DFT results

formula & space group & system & measured & method & remark & result \\
\hline
TiPt8 & I4/mmm & (411) surface & - & r²SCAN & - & surface energy σ 2.00 J/m^2 \\
La$_4$Bi$_2$Te & I$\bar{4}$2d & - & - & r²SCAN+rVV10 & - & shear modulus 28 GPa; Young modulus 72 GPa \\
HfSi$_2$ & Fddd & spin-orbit: if heavy & - & the Boltzmann equation for a metal (r²SCAN, scaled by Ziman's formula, with PBEsol's spin-orbit correction) & - & electrical resistivity due to phonon scattering at 77 K in the Ziman approximation, using r2SCAN with any correction for spin-orbit interaction 1.25 micro-ohm cm \\
ZrRh$_2$Cu & P4/mmm & - & - & r²SCAN & - & ρ$_{ph}$(300 K) along the best-conducting direction (r2SCAN, SOC-corrected where applicable) 17.16 micro-ohm cm \\
Ba$_2$SnS$_4$ & P2$_1$/c & - & - & r²SCAN & - & r2SCAN phonon thermal conductivity in the a direction at 300 K from Boltzmann transport theory 0.46 W m⁻¹ K⁻¹; phonon thermal conductivity along b at 300 K from r²SCAN Boltzmann transport calculations 0.45 W m⁻¹ K⁻¹; κ$_L$ along c at 300 K (r2SCAN-BTE) 0.52 W m⁻¹ K⁻¹; phonon mean-free-path at a normalised accumulated thermal conductivity of 0.5 at 300 K (Peierls–Boltzmann equation, r²SCAN) 7.9 nm; κ$_L$ (avg., isotopically pure, 300 K, r2SCAN-BTE) 0.48 W m⁻¹ K⁻¹; four-phonon contribution to the total scattering rate of heat-carrying phonons at 300 K (BTE, r2SCAN) 16.7 % \\
Ag4SiO4 & P42/n & - & volume = 14.75 Å³/atom (diffraction) & GGA-PBEsol & - & volume 14.1 Å^3/atom \\
LaIrIn$_2$(130) slab & Cmcm & - & - & GGA-PBEsol & - & surface energy σ 0.98 J/m^2 \\
Pt$_2$In & I4$_1$/amd & - & - & r²SCAN & - & calculated VBM–CBM gap 0.00 eV \\
Ta2W3Re2 & I4/mmm & spin-orbit: if heavy & - & Eliashberg theory (on r²SCAN's linear response, with PBEsol's spin-orbit correction) & - & superconducting transition temperature from isotropic Eliashberg theory 1.1 K; anisotropic Eliashberg T$_c$ (r2SCAN, with any spin-orbit correction) 2.4 K; electron-phonon coupling constant λ 0.48; logarithmic moment ω$_{log}$ of the Eliashberg spectral function at the r2SCAN level, after any spin-orbit correction 17.2 meV; γ (r2SCAN, with SOC correction if any) 11.67 mJ/(mol K²); defect-free London length λ$_L$ calculated with r2SCAN, including the spin-orbit correction if any 59 nm \\
MgZn$_3$Se$_4$ & I$\bar{4}$2m & - & - & HSE & - & HSE06 birefringence at 248 nm 0.010; n(248 nm, HSE06) 2.97 \\
LiBa2Pd & P63/mmc & - & - & vdW-DF3-opt2 & - & magnetic moment 0.00 μ_B/atom \\
Hg$_2$CdSe$_2$S & Imm2 & - & - & HSE & - & calculated VBM–CBM gap 0.49 eV \\
BaGa$_2$As$_2$O$_7$ & R32 & - & - & r²SCAN & - & magnetic moment 0.00 μ_B/atom \\
Cs$_3$SCl(100) slab & Pnma & - & - & r²SCAN & - & surface energy σ 0.17 J/m^2 \\
ScCrTeO6 & P-31c & - & - & HSE & without scattering by spins & BTE-calculated a-axis lattice thermal conductivity κ$_L$ at T = 300 K at the HSE06 level 15.21 W m⁻¹ K⁻¹; κ$_{ph}$,b (300 K, HSE06 BTE) 15.21 W m⁻¹ K⁻¹; lattice thermal conductivity along the c axis at 300 K (BTE, HSE06) 10.55 W m⁻¹ K⁻¹; average isotopically pure lattice thermal conductivity at 300 K (BTE, HSE06) 13.90 W m⁻¹ K⁻¹; BTE-calculated κ$_{latt}$ in the direction of easiest heat flow at 300 K (DFT-HSE06) 15.21 W m⁻¹ K⁻¹ \\
Lu$_2$(CN$_2$)$_3$ & R$\bar{3}$c & - & - & r²SCAN & - & ρ$_{calc}$ 4.63 g cm⁻³; E$_{hull}$ (compound itself excluded from the hull) -161 meV per atom; E$_{coh}$ 6.37 eV per atom \\
half-Heusler TiNiSn & - & temperature: 300, grain: 20 & thermal conductivity = 9.3 W/(m K) (half-Heusler, 298 K) & GGA-PBEsol & - & lattice thermal conductivity κ$_l$ parallel to c at T = 300 K from Boltzmann transport calculations with the PBEsol functional 17.33 W m⁻¹ K⁻¹ \\
Pd$_4$AuCd & C2/m & - & - & r²SCAN & - & ρ$_{calc}$ 12.75 g cm⁻³; E$_{hull}$ (compound itself excluded from the hull) -2 meV per atom; E$_{coh}$ 3.72 eV per atom; density of states at the Fermi level 0.49 per eV per atom \\
CaNiGa$_4$ & Cmcm & - & - & r²SCAN & - & volume 17.1 Å^3/atom \\
Cd$_3$In$_2$S$_6$ & R3 & - & - & r²SCAN+rVV10 & - & volume 25.7 Å^3/atom \\
Sr3Al2O6 & C2/c & - & Sr3Al2O6 (phase not stated): refractive index = 1.728 (at 589 nm) & HSE06, of the electrons alone, at long wavelengths & - & linear birefringence 0.005; refractive index 1.738 \\
AgZn$_2$InPo$_4$ & I$\bar{4}$2m & - & - & r²SCAN & - & formation energy from the elements -0.25 eV per atom \\
YCu$_2$ScTe$_4$ & P2/m & - & - & HSE & - & calculated minimum direct energy gap 1.15 eV \\
HgGaSbTe & I212121 & - & - & HSEsol & - & calculated minimum direct energy gap 0.42 eV; calculated fundamental gap including spin–orbit effects 0.17 eV; ρ$_{calc}$ 6.96 g cm⁻³; E$_{hull}$ (compound itself excluded from the hull) 19 meV per atom \\
Zr$_3$SnO$_8$(100) slab & P$\bar{4}$3m & - & - & r²SCAN & - & surface energy σ 1.56 J/m^2 \\
Cu2SiTe2Se & Cmc21 & - & - & r²SCAN & - & ρ$_{calc}$ 5.61 g cm⁻³; E$_{hull}$ (compound itself excluded from the hull) 65 meV per atom; E$_{coh}$ 3.41 eV per atom \\
AgZn$_2$GaSe$_2$S$_2$ & Cm & - & - & r²SCAN+rVV10 & - & ρ$_{calc}$ 5.02 g cm⁻³; E$_{hull}$ (compound itself excluded from the hull) 66 meV per atom; E$_{coh}$ 3.32 eV per atom \\
r-TiAl$_2$ & - & - & - & linear response in r²SCAN & - & electron-phonon coupling constant λ 0.17 \\
wolframite-type MgWO$_4$ & P2/c & - & optical gap = 4.17 eV (at an unstated temperature, by ultraviolet–visible spectroscopy, on a sample made by solid-state reaction), band gap = 4.06 eV (wolframite, monoclinic) & HSE & - & calculated minimum direct energy gap 4.93 eV; calculated fundamental gap including spin–orbit effects 4.85 eV \\
Rb$_3$MgH$_5$ & I4/mcm & - & - & r²SCAN & - & calculated Kane energy at the minimum direct band gap 0.00 eV \\
Sc$_5$Sb$_4$S(001) slab & I4/m & - & - & r²SCAN+rVV10 & - & work function φ 3.99 eV \\
Ta$_2$S & C2/m & - & - & r²SCAN, from the optical spectrum & - & Drude plasma energy ħω_p 2.77 eV \\